compound	symmetry	system	measured	theory	remark	result
tetragonal SiS2	I-42d	+1.5% biaxial strain in the (001) plane	unstrained SiS2 (I-42d): volume 21.34 Å³/atom (diffraction)	PET-OMat-S (machine-learned potential)	-	V/N 23.6 Å³/atom
MgZnO₂	P3m1, trigonal	under biaxial strain of +1.5% in the (0001) plane, other dimensions fixed	-	LDA	-	elastic strain energy 4.989 meV per atom; half-trace of the in-plane stress tensor (compression negative) 4.848 GPa
MoSSe	-	sheet, +3% in-plane biaxial strain	-	WC	doubtful	ionization potential (IP) 5.19 eV
TiAl₃O₆	R3, rhombohedral	+2.25% (0001) biaxial strain	-	PBEsol	-	near-Fermi-level density of states (DOS, window half-width ≈ 0.2 eV) 0.515 states/eV per atom; spin polarization near the Fermi level 100 %; maximum site-projected spin moment 0.773 Bohr magnetons; elastic strain energy 13.47 meV per atom; half-trace of the in-plane stress tensor (compression negative) 10.44 GPa